Benchmark for C2H6CsNO4S2 (P21/c)

Volume
- calculated, r²SCAN+rVV10: 12.58 Å³/atom
- experiment: 13.01 Å³/atom (diffraction)